BaBiO2Cl (space group Cmcm), (100) surface, 11.6 Å film / r2SCANh / electron affinity 3.64 eV
LiZrSiP (space group P4/nmm), (100) surface, 3.5 Å film / PET-OMat-S (machine-learned potential) / surface energy 1.37 J/m²
B2 RuAl (space group Pm-3m) / MACE-MPA-0 (machine-learned potential) / energy of formation -0.67 eV per atom [measured: formation enthalpy = -124.1 kJ/mol (powder, direct synthesis calorimetry)]
As1 Li1 Mn1 (space group P4/nmm) / PBEsol (remark: not the ground state) / density of states within about 0.4 eV of the Fermi level 0.623 states/eV per atom / spin polarisation near the Fermi level -26.38 % / largest spin moment on one atom 1.686 μB [measured: As1 Li1 Mn1 (tetragonal, antiferromagnetic, P4/nmm): ordered moment = 3.72 μB (for Mn, 1.6 K, neutron powder diffraction)]